crystal, symmetry, system, method, remark, result, lab value
MgSr₂H₆, "P-3m1, #164", -, DFT-HSE06, -, V/N 12.0 A^3/atom, -
Zn₂BeSeTe₂, "P3m1, #156", -, DFT-HSE06, -, V/N 24.8 A^3/atom, -
TiNbCN, "R3m, #160", -, PET-OMat-S (machine-learned potential), -, E_f -1.07 eV per atom, -
Y4Se3SCl4, Fmm2, -, rVV10, -, bulk elastic modulus 31 GPa, -
SnInNi₂, "Cmcm, #63", -, DFT (LDA), doubtful: it includes the strain energy of another functional's geometry, E_f -0.13 eV per atom, -
HfS, "I4₁md, #109", (001) in-plane biaxial strain of -3%, DFT (LDA), without LO-TO splitting, highest Γ-point phonon frequency 380 cm⁻¹, -
2H-GaP, -, (11-20) in-plane biaxial strain of +1.5%, DFT-r2SCAN, without LO-TO splitting, highest Γ-point phonon frequency 361 cm⁻¹, "unstrained GaP (F-43m): highest zone-centre phonon 366 cm⁻¹ (300 K, infrared reflectivity)"
Au2InSn, I-4m2, -, TM, -, V/N 20.2 A^3/atom, -
Ir₂CoSi₆, "P-3m1, #164", -, DFT-r2SCAN, -, "mass per unit volume 7.877 g/cm3; nearest-neighbor distance averaged over all atoms 2.362 Å; unit cell dimension a 3.917 Å; lattice parameter c 9.705 Å; ⟨dNN⟩ (Ir site, 8-fold coordination) 2.445 Å", -
ScBiS2, C2/c, -, DFT-HSE06, without LO-TO splitting, highest Γ-point phonon frequency 360 cm⁻¹, -
Sr4ZnIn, P4/mmm, -1.2% uniaxial strain along [001], SevenNet-0 (machine-learned potential), without LO-TO splitting, highest Γ-point phonon frequency 95 cm⁻¹, -
BaMg2S3, Immm, -, HLE16, -, conduction-band effective mass 0.61 m₀, -
ZnCuAuTi, "F-43m, #216", -, DFT-PBEsol, -, bulk elastic modulus 153 GPa, -
ZnMnGe, "P4/nmm, #129", -, HISS, not the ground state; without LO-TO splitting, highest Γ-point phonon frequency 240 cm⁻¹, -
Pb₅SSeTe₃, "R3m, #160", -, DFT-r2SCAN, -, mh* (harmonic average over directions) 0.675 m₀, -
InKS, "P2₁/m, #11", (001) in-plane biaxial strain of +1%, PET-OMat-S (machine-learned potential), -, V/N 32.8 A^3/atom, -